Computed values

[r2SCAN+SOC] tantalum disilicide, thin (0001)-oriented layer, approx. thickness 11 Å, Nb instead of the outermost Ta: work function = 4.08 eV
[DFT (PBE)] Li2TaNbO6 [R3]: calculated widest gap near the Fermi level = 3.598 eV, calculated gap between filled and empty levels = 3.598 eV
[PET-OMat-S (machine-learned potential)] tetragonal Ru4GeP [P4mm]: volume = 14.3 Å³/atom
[DFT (PBEsol)] TiNiSi4 [R-3m], (11-20) surface, 7.3 Å film: mean distance to the nearest neighbour = 2.322 Å, distance between the film's outermost nuclei = 5.500 Å, shortest distance between two atoms = 2.258 Å
[HSE06@PBE] YNbO4 [P2/c], (001) surface, 10.5 Å film: ionization energy = 8.40 eV
[PET-OMat-S (machine-learned potential)] tetragonal ordered Sc0.5Al0.5N [P4/mmm], (110) surface, 4.3 Å thick layer: surface energy = 1.03 J/m2
[optB88-vdW] hexagonal BaSn5 [P6/mmm] (remark: doubtful): density of states within about 0.4 eV of the Fermi level = 0.432 states/eV per atom
[DFT (PBEsol)] FeB-type hafnium monosilicide: formation energy = -0.90 eV/atom; vs experimental value: formation enthalpy = -34 kcal/mol (298 K, listed as formation energy)
[DFT (PBE)] TiSi [Cmmm], (010) surface, 10.5 Å film: work function = 3.64 eV
[DFT (PBE)] IrCuAl3 [P3m1], (11-20) surface, 8.4 Å film: density of states within about 0.2 eV of the Fermi level = 0.383 states/eV per atom
[DFT (PBEsol)] tetragonal HfWO4 [P4/mmm], (101) surface, 5.7 Å thick layer: surface energy = 1.11 J/m2
[PBE+D3(BJ)] monoclinic WTiMo2Te8 [Pm], freestanding sheet, 2 layers thick (remark: doubtful): work function = 4.86 eV
[DFT (PBEsol)] orthorhombic magnesium germanium diarsenide [Pna2_1]: volume = 24.7 Å³/atom
[PBE+D3(BJ)] CrVS4 [P-6m2], neutral S vacancy (next to 3 V), 24-atom cell, from the pure elements: formation energy = 2.01 eV
[HSE06 hybrid DFT] Cu2Ga2SSe3 [C2]: calculated widest gap near the Fermi level = 1.317 eV, calculated gap between filled and empty levels = 1.317 eV; vs experimental value: CuGaS0.5Se1.5 (alloy, I-42d): band gap = 1.87 eV (experimental value quoted from Samanta)
[DFT (PBEsol)] tetragonal ordered W0.5Mo0.5O3 [P4/nmm], neutral antisite W on the Mo sublattice, 32-atom supercell, elemental reference states (remark: doubtful): formation energy = -0.99 eV
[r2SCAN meta-GGA] orthorhombic CuAl4 [Immm], (001) surface, 21.1 Å thick layer (remark: doubtful: it includes the strain energy of another functional's geometry): surface energy = 0.94 J/m2
[PBEsol+D3(BJ)] δ-GaSe [P63mc], sheet, 1 layer: cleavage energy = 0.47 J/m2
[DFT (PBE)] BaCaLiMgZn2 [Pm]: formation energy = -0.12 eV/atom
[DFT (PBE)] rhombohedral Si2CGe [R3m], (11-20) surface, 6.8 Å thick layer: work function = 4.46 eV
[HSE06+D3(BJ)-ATM] orthorhombic W2MoSi6 [C222], (001) surface, 6.6 Å thick layer: calculated band gap = 0.00 eV
[DFT-LDA] tetragonal Nb2VB3 [I4/mmm]: volume = 11.1 Å³/atom
[DFT (PBE)] Ta5Si3 [Fmmm]: lattice constant a = 9.273 Å, lattice constant b = 9.273 Å, lattice constant c = 11.94 Å
[DFT (PBE)] orthorhombic ordered NbAs0.5P0.5 [Imm2], (010) surface, 5.1 Å thick layer (remark: doubtful: it includes the strain energy of another functional's geometry): surface energy = 2.47 J/m2